Calculated properties

1. orthorhombic tridymite (silicon dioxide) in #20, uniaxially strained by -0.75% along [100]: PET-OMAD-S (machine-learned potential) average volume per atom 15.2 Å^3/atom; vs observed: unstrained SiO2 (C2221): volume 15.08 Å³/atom (diffraction)
2. platinum(IV) oxide, 2D sheet: hybrid DFT (HSE06) calculated VBM–CBM gap 3.30 eV
3. HfMoSi in #156: PET-OMAD-S (machine-learned potential) average volume per atom 17.4 Å^3/atom
4. matlockite-type BaFBr in P4/nmm, +2.4% uniaxial strain along [110], other dimensions held: DFT (PBEsol) E_strain 2.602 meV atom⁻¹, uniaxial stress (+ tensile, − compressive) 1.613 GPa
5. LuGa2AlS6 in #146: r2SCAN+rVV10 hole effective mass m_h* harmonically averaged over directions 1.180 m_e
6. BiNbTe4 in #11, at p = 3 GPa: r2SCAN+D3(BJ) a-axis length 6.645 Å, b-axis length 3.660 Å, cell parameter along the c axis 13.78 Å, volumetric mass density 8.053 g/cc, mean nearest-neighbour distance 2.854 Å, shortest Te–X distance (X in the first shell) 2.750 Å
7. CrVHfN3 in I4mm: MACE-MPA-0 (machine-learned potential) average volume per atom 10.1 Å^3/atom
8. HfZr2SiO8 in #21: MACE-MPA-0+D3(BJ) (machine-learned potential) average volume per atom 12.9 Å^3/atom
9. TaNb3Co8 in #115, under biaxial strain of -1% in the (001) plane: DFT (LDA) D(E) averaged from about 0.4 eV below to about 0.4 eV above E_F 1.422 states/eV per atom, E_strain 3.376 meV atom⁻¹, average of the two in-plane principal stresses (tension taken as positive) -4.460 GPa
10. scandium mononitride in #186, using the InN cell parameters: hybrid DFT (HSE06) calculated VBM–CBM gap 4.00 eV; vs observed: unstrained ScN (Fm-3m): band gap 0.9 eV
11. lead indium niobate in #38: revPBE hole effective mass m_h* harmonically averaged over directions 0.805 m_e
12. WMoSe4, 2D sheet: DFT (PBEsol) calculated VBM–CBM gap 1.56 eV
13. NbCo2Ni in #123: SevenNet-0 (machine-learned potential) formation energy -0.18 eV atom⁻¹
14. Al2AsSb in #156: PBE+D3(BJ) (remark: without LO-TO splitting) top zone-centre optical mode 360 cm^-1
15. SrCdO2 in R-3m, on the lattice of SrCaO2: DFT (PBE) B_0 86 GPa
16. PbGeSTe in #25, using the PbSnSTe cell parameters: PET-OMAD-S (machine-learned potential) lowest optical-branch frequency at the BZ center (negative for an imaginary mode) -168.6 cm^-1
17. Sc2AgSnN4 in P-6m2: SCAN (remark: doubtful: it includes the strain energy of another functional's geometry) formation energy -0.67 eV atom⁻¹
18. Mn2FeCo3Ni6 in #25: DFT (PBE) average volume per atom 11.2 Å^3/atom
19. TaMo3S8 in #187, under biaxial strain of +1.5% in the (0001) plane: GFN1-xTB (tight binding) (remark: doubtful: it relaxed to a cell whose proportions differ from the given one's by over 8%) average volume per atom 18.1 Å^3/atom
20. TiTaRuCo in #99: DFT (PBEsol) magnetic moment 0.33 μ_B/atom
21. Al2PAs in R3m: DFT (r2SCAN) formation energy -0.68 eV atom⁻¹
22. ilmenite-type MgSnO3 in R-3: DFT (PBEsol) B_0 151 GPa
23. MoPt in #187: DFT (PBE) D(E) averaged from about 0.2 eV below to about 0.2 eV above E_F 0.784 states/eV per atom, ⟨v_F⟩ 5.491 10⁵ m/s
24. MgSc2O4 in #139: DFT (r2SCAN) formation energy -3.18 eV atom⁻¹